Compound  Space group  System  Method  Remark  Result  measured
tetragonal LiMgN(101) surface  P4_2/mmc  5.8 Å thick  HSE06@PBE  -  calculated energy gap 2.09 eV  bulk LiMgN (alloy, Fm-3m): band gap 3.2 eV (photoacoustic spectroscopy)
TiNi2Al  Fm-3m  neutral Al-on-Ni antisite, 32-atom cell  r2SCAN  -  density of states within about 0.4 eV of the Fermi energy 0.688 states/eV per atom  -
Ag6LiInS4  I222  -  PBEsol  -  average distance between In and its 4 nearest neighbours 2.966 angstrom  -
orthorhombic TiB(001) surface  Pnma  9.1 Å thick  CHGNet 0.3.0 (machine-learned potential)  -  surface formation energy 2.14 J/m2  -
pyrolusite (MnO2)  -  (100) slab, 11.1 Å thick  PBE  not the ground state  average nearest-neighbor distance 1.864 angstrom; vertical distance between the film's topmost and bottommost nuclei 10.76 angstrom; minimum interatomic distance 1.825 angstrom  -
zinc-blende ZnS  F-43m  (110) surface, 5.7 Å film  LDA  -  valence band maximum below the vacuum level 6.05 eV  ionisation energy 7.5 eV ((110) face, photoemission)
rhombohedral ordered Cd0.5Hg0.5S0.5Se0.5  R3m  -  r2SCAN  -  calculated lowest direct bandgap 0.178 eV  -
orthorhombic Zr2GaBi(010) surface  Amm2  3.9 Å thick  PBEsol  -  average nearest-neighbor distance 2.776 angstrom; vertical distance between the film's topmost and bottommost nuclei 3.321 angstrom; minimum interatomic distance 2.642 angstrom  -
orthorhombic CoNiCu(010) surface  Imm2  3.5 Å thick  PBE  -  density of states within about 0.2 eV of the Fermi energy 1.234 states/eV per atom; spin polarization around the Fermi energy -75.45 %; largest atomic spin magnetic moment 1.799 Bohr magnetons  -
CdO  -  (110)-cut slab, thickness ≈ 8 Å, Hg substituted for the outermost Cd  r²SCAN+D3(BJ)  -  electron work function 5.38 eV  -
orthorhombic CaZn4Pd  Cmmm  -  PET-OMat-S (machine-learned potential)  -  bulk modulus K 72 GPa  -
hexagonal TiClF(11-20) surface  P6_3/mmc  4.0 Å thick  PBEsol  doubtful  electron work function 3.90 eV  -